Calculated properties

At the a hybrid's calculation of manganese's light (HSE06 ΔSCF on r2SCAN+U's structure, scaled to measurement) level, tetragonal ordered Sr0.8Ca0.2O (I4/m) shows an emission energy E_em of Mn²⁺ of 1.946 eV.
According to DFT-r2SCAN, the orthorhombic HfNTi3 (010) surface (Pmn2_1) has an E_surf of 2.04 J/m2.
At the DFT-r2SCAN level, BaVO3 (P-3m1) shows a mass per unit volume of 6.13 g cm⁻³, an energy above the convex hull of competing phases of 68 meV atom⁻¹ and an E_coh per atom of 6.01 eV atom⁻¹.
According to DFT-r2SCAN, a (311) slab of cubic MgSc2S4 (magnesium scandium sulfide) (Fd-3m) has an E_surf of 0.81 J/m2.